Computed values

Within MACE-MPA-0 (machine-learned potential), SrLaZn2Si2 (P-3m1) is found to have a B<sub>0</sub> of 56 GPa.
Within r²SCAN, AlGaN<sub>4</sub>Sc<sub>2</sub> (Pmmm) (remark: without LO-TO splitting) is found to have a highest-frequency Γ mode without LO–TO splitting of 719 cm^-1.
Within MACE-MPA-0 (machine-learned potential), BaAgGa3 (I4mm) is found to have a Hill-averaged shear modulus G<sub>H</sub> of 22.93 GPa, an aggregate Young's modulus Y (VRH) of 58.45 GPa, an elastic stiffness coefficient c<sub>11</sub> of 69.48 GPa, an elastic stiffness coefficient c<sub>12</sub> of 20.60 GPa, an elastic stiffness coefficient c<sub>13</sub> of 35.30 GPa and an elastic stiffness coefficient c<sub>33</sub> of 70.65 GPa.
Within r²SCAN, Hg<sub>3</sub>MgS<sub>2</sub>Se<sub>2</sub> (Cmm2) is found to have an effective mass of electrons of 0.06 mₑ.
Within PBEsol, RbNa2Ce3S6 (C2/m) is found to have an average volume per atom of 25.7 Å³/atom.
In5Cu (P-3m1) was studied in optPBE-vdW, where its average volume per atom equals 25.5 Å³/atom.
Within PBEsol, KAuTe (P63/mmc) (remark: without LO-TO splitting) is found to have a highest-frequency Γ mode without LO–TO splitting of 130 cm^-1.
Within DD-RSH-CAM, orthorhombic LaScO3 (Pnma) (+2.4% uniaxial strain along [010]) is found to have a calculated minimum direct band gap of 7.324 eV. In experiments on unstrained LaScO3 (Pnma), the band gap is 6.0 eV (onset of optical conductivity).
beta-GaN was studied in DSH, where its calculated minimum direct band gap equals 3.361 eV. In experiments on it, the band gap is 3.3 eV (cubic).
Within r²SCAN, stannite Cu<sub>2</sub>GeSe<sub>4</sub>Zn (shear strain of +1.8% between the [001] and [100] directions) is found to have a lowest ω<sub>opt</sub>(Γ) (< 0 if imaginary) of 62.66 cm^-1.
Al<sub>3</sub>In<sub>3</sub>NP<sub>5</sub> (P3m1) was studied in N12, where its ΔE<sub>f</sub> equals -0.21 eV atom⁻¹.
Ca<sub>4</sub>F<sub>4</sub>STe (C2/m) was studied in r²SCAN, where its ⟨d<sub>NN</sub>⟩ (Te site, 6-fold coordination) equals 3.091 angstrom.
Al<sub>2</sub>Au<sub>2</sub>CuHf<sub>2</sub>Zn (P-4m2) was studied in PET-MAD-S 1.6 (machine-learned potential), where its ΔE<sub>f</sub> equals -0.36 eV atom⁻¹.
Within r²SCAN, K<sub>2</sub>Na<sub>2</sub>S<sub>3</sub>SeZr (Cm) (remark: doubtful: the cells may differ in a second way, such as a distortion that only some of them made, so their differences needn't come from the stated change) is found to have an average volume per atom of 35.4 Å³/atom.
Within SCAN+rVV10, O<sub>2</sub>Si (I-42d) (+1% axial strain in the [110] direction) is found to have an E<sub>strained</sub> − E<sub>unstrained</sub> of 0.160 meV per atom and a longitudinal stress in uniaxial tension (+) or compression (−) of 0.519 GPa.
Within r²SCAN, AlRuW<sub>2</sub> (Cmmm) is found to have a DOS within ~0.2 eV of E<sub>F</sub> of 0.770 states/eV per atom, a ħω_p (directional average) of 6.125 eV and a directionally averaged resistivity–mean free path product of 7.432 10⁻¹⁶ Ω m².
Within PBEsol, Ag<sub>2</sub>BaCaCd<sub>2</sub> (P-3m1) is found to have an average volume per atom of 26.8 Å³/atom.
AuCuSn (I4mm) was studied in HSE06, where its B<sub>0</sub> equals 94 GPa.
Within LAK, Al2AsSb (Pmm2) is found to have a harmonic mean of the directional hole effective masses of 0.296 mₑ.
F<sub>6</sub>PbTi (Fm-3m) was studied in r²SCAN (remark: without LO-TO splitting), where its highest-frequency Γ mode without LO–TO splitting equals 633 cm^-1.
Within AM05, K<sub>2</sub>MgSe<sub>4</sub>Zn<sub>2</sub> (C2/m) is found to have a calculated bandgap energy of 1.89 eV.
vacancy-ordered double perovskite Rb2PbCl6 (Fm-3m) (on the lattice of Rb2PoCl6) was studied in PBEsol, where its calculated bandgap energy equals 1.24 eV.
Within PET-MAD-S 1.6 (machine-learned potential), AlTiZr<sub>2</sub> (P4/mmm) is found to have a ΔE<sub>f</sub> of -0.19 eV atom⁻¹.
Within r²SCAN, AgCuSnTe<sub>4</sub>Zn (I-4) is found to have an a-axis length of 6.235 angstrom, a c lattice constant of 12.49 angstrom, a theoretical density of 5.920 g/cm³ and an average nearest-neighbor distance of 2.636 angstrom.